{"formula": "Zr5CrN6", "sg": "C2/m", "xc": "PET-OMat-S (machine-learned potential)", "remark": "not the ground state", "heat of formation [eV per atom]": -1.5}
{"formula": "Li4IrAuIn2", "sg": "P-6m2", "xc": "PET-MAD-S 1.6 (machine-learned potential)", "heat of formation [eV per atom]": -0.3}
{"formula": "Y2In2SeS5", "sg": "Cm", "xc": "PET-OMat-S+D3(BJ) (machine-learned potential)", "heat of formation [eV per atom]": -1.4}
{"formula": "ordered Hf0.25Zr0.75Si2", "sg": "P-1", "xc": "hybrid DFT (HSE06)", "remark": "doubtful: it includes the strain energy of another functional's geometry", "heat of formation [eV per atom]": -0.7}
{"formula": "TiHf2S3Se3", "sg": "R3", "xc": "MACE-MPA-0 (machine-learned potential)", "remark": "doubtful: it includes the strain energy of another functional's geometry", "heat of formation [eV per atom]": -1.4}
{"formula": "HgGeTe", "sg": "Pmn2_1", "xc": "PET-OMAD-S (machine-learned potential)", "heat of formation [eV per atom]": 0.0}
{"formula": "Rb3SeO4F", "sg": "I4/mcm", "xc": "vdW-DF2", "remark": "doubtful: it includes the strain energy of another functional's geometry", "heat of formation [eV per atom]": -1.8}
{"formula": "Co2MnGa", "sg": "Pm-3m", "xc": "DFT (PBEsol)", "heat of formation [eV per atom]": -0.2, "experiment": "Co2MnGa (Fm-3m): formation enthalpy -120 kJ/mol (powder, 298 K, high-temperature direct synthesis calorimetry)"}
{"formula": "CrS", "sg": "P6_3/mmc", "xc": "SevenNet-0 (machine-learned potential)", "remark": "not the ground state", "heat of formation [eV per atom]": -0.5, "experiment": "CrS (monoclinic, C2/c): formation enthalpy -155.6 kJ/mol (298 K)"}
{"formula": "MgIn2AlSn2", "sg": "Ibam", "xc": "optB88-vdW", "remark": "doubtful: it includes the strain energy of another functional's geometry", "heat of formation [eV per atom]": 0.0}
{"formula": "NiRu4", "sg": "I4/mmm", "xc": "DFT (PBEsol)", "heat of formation [eV per atom]": 0.1}
{"formula": "Pd8Zn2P", "sg": "C2/m", "xc": "DFT (r2SCAN)", "heat of formation [eV per atom]": -0.4}
{"formula": "SrTiO3", "sg": "I4/m", "xc": "DFT (PBEsol)", "heat of formation [eV per atom]": -3.1, "experiment": "SrTiO3 (perovskite, Pm-3m): formation enthalpy -1653 kJ/mol (galvanic cell measurements)"}
{"formula": "Hf2IrSi2", "sg": "P4/mbm", "xc": "hybrid DFT (HSE06)", "remark": "doubtful: it includes the strain energy of another functional's geometry", "heat of formation [eV per atom]": -1.1}
{"formula": "HgSnSe", "sg": "R3m", "xc": "RPA@r²SCAN", "remark": "doubtful: it includes the strain energy of another functional's geometry", "heat of formation [eV per atom]": -0.1}
{"formula": "NaAlSnPbO6", "sg": "R3", "xc": "RPA@r²SCAN", "heat of formation [eV per atom]": -2.0}
{"formula": "Co4Ga", "sg": "I4/m", "case": "ferromagnetic order", "xc": "hybrid DFT (HSE06)", "remark": "doubtful: it includes the strain energy of another functional's geometry", "heat of formation [eV per atom]": -0.2}
{"formula": "Pd3Co2In2", "sg": "C2/m", "xc": "PET-OMat-S (machine-learned potential)", "heat of formation [eV per atom]": -0.2}
{"formula": "Ti5Mo3C2N2", "sg": "C2", "xc": "DFT (r2SCAN)", "heat of formation [eV per atom]": -0.8}
{"formula": "Sn2Hg2SeTe3", "sg": "Cmmm", "xc": "DFT (r2SCAN)", "heat of formation [eV per atom]": -0.2}
{"formula": "YScSb", "sg": "P4/nmm", "xc": "hybrid DFT (HSE06)", "remark": "doubtful: it includes the strain energy of another functional's geometry", "heat of formation [eV per atom]": -1.0}
{"formula": "Mo2Co4PtGeSi4", "sg": "I4mm", "xc": "MACE-MPA-0 (machine-learned potential)", "heat of formation [eV per atom]": -0.3}
{"formula": "O2ClF", "sg": "Cc", "xc": "PBEsol+D3", "heat of formation [eV per atom]": -0.3}
{"formula": "Na2MgGeS4", "sg": "I-42m", "xc": "DFT (r2SCAN)", "heat of formation [eV per atom]": -1.2}
{"formula": "Ba3Co", "sg": "Cmmm", "xc": "DFT-LDA", "remark": "doubtful: it includes the strain energy of another functional's geometry", "heat of formation [eV per atom]": 0.3}
{"formula": "Pd3Sb2S8", "sg": "P-3m1", "xc": "rVV10", "heat of formation [eV per atom]": -0.2}
{"formula": "SnGe3Pb10", "sg": "R3m", "xc": "hybrid DFT (HSE06)", "remark": "doubtful: it includes the strain energy of another functional's geometry", "heat of formation [eV per atom]": 0.3}
{"formula": "PtAl4Si", "sg": "P4/mmm", "xc": "PET-OMat-S (machine-learned potential)", "heat of formation [eV per atom]": -0.5}
{"formula": "TlCuSe", "sg": "P6_3/mmc", "xc": "WC", "heat of formation [eV per atom]": -0.2, "experiment": "TlCuSe (P4/nmm): formation enthalpy -80.5 kJ/mol (298 K, EMF)"}
{"formula": "HfNbVTe6", "sg": "P3m1", "xc": "rev-vdW-DF2", "heat of formation [eV per atom]": -0.5}
{"formula": "RuCrAs2", "sg": "Pmc2_1", "xc": "SevenNet-0 (machine-learned potential)", "heat of formation [eV per atom]": -0.3}
{"formula": "CoNiAl", "sg": "P3m1", "xc": "PET-OMat-S (machine-learned potential)", "heat of formation [eV per atom]": 0.0}